Computed values

Ga2NAs (R3m) by PBE -> lattice constant a 3.633 Å, lattice constant c 18.25 Å, density 5.454 g/cm³, mean distance to the nearest neighbour 2.116 Å, shortest distance between two atoms 1.966 Å
BaFe₂Al₉ (P6/mmm, no. 191), Cu_Fe center, 25% Cu doping by LDA -> density of states within about 0.4 eV of the Fermi level 0.322 states/eV per atom
Ge2SiN4 (Imma), neutral N vacancy (next to 2 Ge and 2 Si), 28-atom cell by PBE+D3 -> calculated widest gap near the Fermi level 1.242 eV, calculated gap between filled and empty levels 0.000 eV
Ga6N5P (Cm), neutral N vacancy (site 2 of 5), 24-atom cell, from the pure elements by LDA (remark: doubtful: it includes the strain energy of another functional's geometry) -> formation energy 3.4 eV
Ti₂AlGaO₆ (R3, no. 146) by vdW-DF2 (remark: doubtful: it includes the strain energy of another functional's geometry) -> formation energy -2.9 eV per atom
SiGe (Pmma, no. 51), neutral Vac_Si center, supercell of 32 atoms by PBE -> mean outward shift of the defect site's first shell of neighbours -0.177 Å, largest shift of a host atom 0.293 Å
wurtzite cadmium oxide (112̄0) (P6₃mc, no. 186), 7.3 Å thick by PBEsol -> surface energy 0.9 J/m² [experimental value: CdO (Fm-3m): mean surface energy = 0.5 J/m² (rough surface enthalpy from heat of dissolution of powder, heat of solution calorimetry)]
MoCoNi₃Si₇ (R3m, no. 160) by LDA -> density of states within about 0.4 eV of the Fermi level 0.439 states/eV per atom
Sc₂S₂Se (I4̄m2, no. 119) by LDA (remark: doubtful: the cell is unstable against strain in DFT) -> elastic constant C11 108.7 GPa, elastic constant C12 44.11 GPa, elastic constant C13 53.68 GPa, elastic constant C33 167.7 GPa, elastic constant C44 -55.76 GPa
O3-NaCrO2 (R-3m) by PBE+U (remark: not the ground state) -> calculated widest gap near the Fermi level 2.950 eV, calculated gap between filled and empty levels 2.950 eV
AgCuIn₄ (I422, no. 97) by PBE -> lowest optical phonon at the zone centre (negative if imaginary) 56.24 cm⁻¹
Cu2Sb-type manganese aluminum germanide (100), 5.8 Å thick by PBEsol -> mean distance to the nearest neighbour 2.487 Å, distance between the film's outermost nuclei 4.158 Å, shortest distance between two atoms 2.436 Å
α-silver gallium oxide (R3̄m, no. 166), neutral Oᵢ center, supercell of 28 atoms by PBEsol+D3 -> net spin moment of the cell 2 μB, largest spin moment on one atom 0.415 μB
In3GaScAlN6 (Cm) by AM05 -> volume 14 Å³ per atom
NaTiWO4 (P3m1), sheet, 2 layers by LDA -> net magnetic moment 0.1 μB per atom
hexagonal sodium bismuthide (P6₃/mmc, no. 194) by MACE-MPA-0 (machine-learned potential) -> formation energy -0.4 eV per atom [experimental value: formation enthalpy = -180 kJ/mol (powder, experimental enthalpy quoted from thermochemical tables)]
Heusler Ni2MnSn (Fm-3m), (110) surface, 6.4 Å film by PBE -> net magnetic moment 1.1 μB per atom
MoGeC₂ (112̄0) (P3m1, no. 156), 8.0 Å thick by PBE -> calculated band gap 0.0 eV
orthorhombic PtSi (Pnma), (010) surface, 5.4 Å film by MACE-MPA-0 (machine-learned potential) -> surface energy 1.4 J/m²
CoNiCu (C2/m, no. 12) by PET-OMat-S (machine-learned potential) (remark: without LO-TO splitting) -> highest zone-center phonon frequency 280 cm⁻¹
InGa3Al2P6 (P1), neutral Al vacancy (site 2 of 2), 24-atom cell by PBEsol+D3 (remark: doubtful) -> net spin moment of the cell 0.001 μB, largest spin moment on one atom 0.001 μB
BiCl3 (Pm-3m) by r²SCAN -> lattice constant a 5.393 Å, density 3.338 g/cm³, mean distance to the nearest neighbour 2.697 Å, mean distance from Bi to its 6 nearest neighbours 2.697 Å [experimental value: BiCl3 (phase not stated): density = 4.75 g/cm³ (298 K)]
aluminum, (110) thin film, about 10 Å thick, with cobalt in place of the outermost aluminum by LDA (VWN) -> density of states within about 0.2 eV of the Fermi level 0.629 states/eV per atom
hafnium oxide (100) (Pca2₁, no. 29), 10.5 Å thick by HSE06@PBE -> calculated smallest direct gap 5.915 eV [experimental value: bulk HfO2 (monoclinic, P21/c): smallest direct gap = 5.61 eV (powder, 300 K, diffuse reflectance)]
BiSbSe3 (C2/m), sheet, 2 layers by PBE+D3(BJ) (remark: doubtful: differences from other cells or methods may come from unequal k-meshes, smearings or other settings) -> mean electron effective mass 0.16 electron masses
MgHgSeTe (112̄0) (R3m, no. 160), 11.1 Å thick by PBEsol -> ionization potential 5.4 eV
YGa₂ (112̄0) (P6/mmm, no. 191), 12.7 Å thick by optB88-vdW -> density of states within about 0.2 eV of the Fermi level 0.621 states/eV per atom
titanium nitride (110), 10.5 Å thick by PBE -> work function 3.1 eV [experimental value: TiN (Fm-3m): work function = 4.7 eV]
MgGeN2 (P3m1), (11-20) surface, 4.8 Å film by PBEsol -> mean distance to the nearest neighbour 1.860 Å, distance between the film's outermost nuclei 3.534 Å, shortest distance between two atoms 1.752 Å
NaLiNb₂O₆ (R3, no. 146) by MS2 (remark: doubtful: it includes the strain energy of another functional's geometry) -> energy of mixing from LiNbO3 and NaNbO3 in the R3c structure 16.36 meV/atom
Au₂Pb (I4₁/amd, no. 141), neutral Vac_Pb center, biaxially strained by -0.8% in the (001) plane, cell of 24 atoms by PBEsol -> mean outward shift of the defect site's first shell of neighbours -0.066 Å, largest shift of a host atom 0.380 Å
ZrSnSe₂S₂, two-dimensional (2D) nanosheet by LDA -> work function 6.1 eV